First-principles data

| formula | space group | system | observed | functional | remark | volume per atom [A^3/atom] |
|---|---|---|---|---|---|---|
| SmYCo | Immm | -1% biaxial strain in the (100) plane | - | PBEsol | doubtful | 24.1 |
| tin(II) oxide | Cmce | - | SnO (P4/nmm): volume = 18.13 Å³/atom (296 K, diffraction) | HSE06+D3 | - | 17.9 |
| Zr<sub>3</sub>SnN | Cmcm | - | - | HISS | - | 18.0 |
| TaNb<sub>2</sub>PO<sub>10</sub> | Cm | at 8 GPa | - | PET-OMat-S+D3(BJ) (machine-learned potential) | - | 11.5 |